{"formula": "Sb2V2P3Cl3", "sg": "Pmm2", "xc": "GGA-PBEsol", "volume [Å³ per atom]": 21.5}
{"formula": "hcp nickel", "xc": "GGA-PBE", "density of states within about 0.2 eV of the Fermi level [states/eV per atom]": 2.084, "spin polarisation near the Fermi level [%]": -83.52, "shear modulus (Hill average) [GPa]": 75.58, "Young's modulus (Hill average) [GPa]": 200.8, "largest spin moment on one atom [μB]": 0.661, "energy relative to the fcc structure [meV/atom]": 27.49, "lab value": "Ni (Fm-3m): shear modulus = 77 GPa, ordered moment = 0.6 μB (for Ni, reduced to saturation at 0 K); Ni (fcc, Fm-3m): Young's modulus = 214 GPa"}
{"formula": "gamma-germanium nitride", "xc": "r2SCAN meta-GGA", "remark": "doubtful", "hole mass (harmonic mean over directions) [m_e]": 0.919}
{"formula": "VNiP", "sg": "Pnma, No. 62", "xc": "GGA-PBE", "volume [Å³ per atom]": 11.7}
{"formula": "Al3B3N5Sb", "sg": "Cm, No. 8", "xc": "PET-MAD-S 1.6 (machine-learned potential)", "volume [Å³ per atom]": 11.1}
{"formula": "InGa2AlSe4", "sg": "P3m1, No. 156", "case": "-1% isotropic strain within the (0001) plane", "xc": "PBE+D3(BJ)", "lattice constant a [Å]": 3.782, "lattice constant c [Å]": 32.66, "density [g/cm³]": 4.903, "mean distance to the nearest neighbour [Å]": 2.505, "shortest distance from In to its first shell of neighbours [Å]": 2.608, "longest distance from In to its first shell of neighbours [Å]": 2.654}
{"formula": "RuCo3Si4", "sg": "R3, No. 146", "case": "under +3.6% shear between [1-100] and [0001]", "xc": "GGA-PBEsol", "density of states within about 0.2 eV of the Fermi level [states/eV per atom]": 0.601, "spin polarisation near the Fermi level [%]": -34.40, "largest spin moment on one atom [μB]": 0.246, "energy relative to the unstrained cell [meV/atom]": 5.020, "shear stress [GPa]": 3.994}
{"formula": "SnGeC8", "sg": "R3m", "xc": "SevenNet-0 (machine-learned potential)", "elastic constant C44 [GPa]": 95.65, "Poisson's ratio (Hill average)": 0.264, "longitudinal speed of sound in a polycrystal [km/s]": 8.833, "transverse speed of sound in a polycrystal [km/s]": 4.999, "elastic Debye temperature [K]": 825.9}
{"formula": "simple cubic tin", "case": "pressure: 0.5 GPa", "xc": "PET-MAD-S 1.6 (machine-learned potential)", "shear modulus (Hill average) [GPa]": 25.58, "Young's modulus (Hill average) [GPa]": 64.79, "elastic constant C11 [GPa]": 110.6, "elastic constant C12 [GPa]": 14.02, "elastic constant C44 [GPa]": 16.24, "lab value": "Sn (I41/amd) at ambient pressure: shear modulus = 20 GPa; Sn (tetragonal, I41/amd) at ambient pressure: Young's modulus = 49.9 GPa"}
{"formula": "SiSn", "sg": "P6_3/mmc, No. 194", "xc": "revPBE", "density of states at the Fermi level [states/eV per atom]": 0.520, "mean Fermi velocity [10⁵ m/s]": 9.595}
{"formula": "TaCrN2", "sg": "P-6, No. 174", "xc": "r²SCAN+rVV10", "density of states within about 0.4 eV of the Fermi level [states/eV per atom]": 0.308, "spin polarisation near the Fermi level [%]": 50.30, "largest spin moment on one atom [μB]": 1.945}
{"formula": "VBrCl", "sg": "Cm, No. 8", "case": "pressure: 2 GPa", "xc": "MACE-MPA-0+D3(BJ) (machine-learned potential)", "remark": "doubtful", "volume [Å³ per atom]": 21.7}
{"formula": "WSeTe", "sg": "P-6m2", "xc": "PET-OMat-S+D3(BJ) (machine-learned potential)", "volume [Å³ per atom]": 22.1}
{"formula": "TaNbP2", "sg": "Imm2, No. 44", "xc": "DFT-LDA", "lattice constant a [Å]": 3.296, "lattice constant b [Å]": 3.308, "lattice constant c [Å]": 11.24, "density [g/cm³]": 9.100, "mean distance to the nearest neighbour [Å]": 2.504}
{"formula": "silicon diselenide", "sg": "P4_2/mnm, No. 136", "xc": "r2SCAN meta-GGA", "density [g/cm³]": 4.699, "mean distance to the nearest neighbour [Å]": 2.384, "lattice constant a [Å]": 6.117, "lattice constant c [Å]": 3.514, "shortest distance from Si to another atom [Å]": 2.384, "lab value": "SiSe2 (phase not stated): density = 3.665 g/cm³"}
{"formula": "SnCdSeTe", "case": "atomically thin sheet, cell parameters taken from SnGeSeTe", "xc": "rev-vdW-DF2", "density of states within about 0.2 eV of the Fermi level [states/eV per atom]": 0.176}
{"formula": "cesium calcium hydride", "sg": "Pm-3m, No. 221", "case": "+1% isotropic strain within the (111) plane", "xc": "r²SCAN+D4", "theoretical band gap [eV]": 3.63}
{"formula": "Ge2N2O", "sg": "Cmc2_1, No. 36", "xc": "GGA-PBEsol", "volume [Å³ per atom]": 13.8, "lab value": "volume = 13.68 Å³/atom (diffraction)"}
{"formula": "Na2MnN2", "sg": "P-3m1, No. 164", "xc": "r2SCAN meta-GGA", "density of states within about 0.2 eV of the Fermi level [states/eV per atom]": 0.256, "spin polarisation near the Fermi level [%]": 32.10, "largest spin moment on one atom [μB]": 2.717}
{"formula": "CdIn2Se2Te2", "sg": "C2", "xc": "PBEsol+D3(BJ)", "formation energy [eV per atom]": -0.37}
{"formula": "GaAlNAs", "sg": "P3m1, No. 156", "case": "-1% isotropic strain within the (0001) plane", "xc": "GGA-PBE", "volume [Å³ per atom]": 16.5}
{"formula": "MgCdZn2O4", "sg": "P3m1, No. 156", "xc": "GGA-PBE", "lattice constant a [Å]": 3.352, "lattice constant c [Å]": 10.99, "density [g/cm³]": 5.147, "mean distance to the nearest neighbour [Å]": 2.014, "shortest distance from O to its first shell of neighbours [Å]": 1.978, "longest distance from O to its first shell of neighbours [Å]": 2.241}
{"formula": "Ca2AlTaO6", "sg": "I4/m, No. 87", "case": "pressure: 8 GPa", "xc": "DFT-LDA", "mean electron effective mass [electron masses]": 1.24}
{"formula": "Au3Cu5Sb8", "sg": "P-3m1", "case": "+2% biaxial strain in the (0001) plane, other dimensions held", "xc": "GGA-PBEsol", "density of states within about 0.4 eV of the Fermi level [states/eV per atom]": 0.436, "energy relative to the unstrained cell [meV/atom]": 10.20, "mean in-plane stress, positive in tension [GPa]": 3.965}
{"formula": "GeSi3C4", "sg": "P3m1, No. 156", "xc": "HSEsol", "theoretical band gap [eV]": 2.82}
{"formula": "PrPd2Sb2", "sg": "I4/mmm, No. 139", "xc": "MACE-MPA-0 (machine-learned potential)", "remark": "without LO-TO splitting", "highest zone-center phonon frequency [cm⁻¹]": 192}
{"formula": "Ru2PtNiGe4", "sg": "Pm, No. 6", "case": "+0.8% isotropic strain within the (001) plane", "xc": "MACE-MPA-0+D3(BJ) (machine-learned potential)", "energy relative to the unstrained cell [meV/atom]": 1.427, "mean in-plane stress, positive in tension [GPa]": 1.909}
{"formula": "GdBGeO5", "sg": "P3_1, No. 144", "xc": "PBE+U", "lattice constant a [Å]": 6.907, "lattice constant c [Å]": 6.793}
{"formula": "NbWSSe3", "sg": "P3m1, No. 156", "xc": "GGA-PBE", "density of states within about 0.2 eV of the Fermi level [states/eV per atom]": 0.488}
{"formula": "W3Mo2", "sg": "C2/m, No. 12", "xc": "GGA-PBE", "volume [Å³ per atom]": 16.0}
{"formula": "CdSc2SnO6", "sg": "P-6m2", "case": "at 9 GPa", "xc": "r2SCAN meta-GGA", "lattice constant a [Å]": 3.494, "lattice constant c [Å]": 11.75, "density [g/cm³]": 5.573, "mean distance to the nearest neighbour [Å]": 2.016, "shortest distance from Sc to its first shell of neighbours [Å]": 2.076, "longest distance from Sc to its first shell of neighbours [Å]": 2.336}
{"formula": "ZrVN2", "sg": "P4/mmm, No. 123", "xc": "GGA-PBE", "remark": "not the ground state", "longitudinal speed of sound in a polycrystal [km/s]": 8.000, "transverse speed of sound in a polycrystal [km/s]": 4.632, "elastic Debye temperature [K]": 692.3}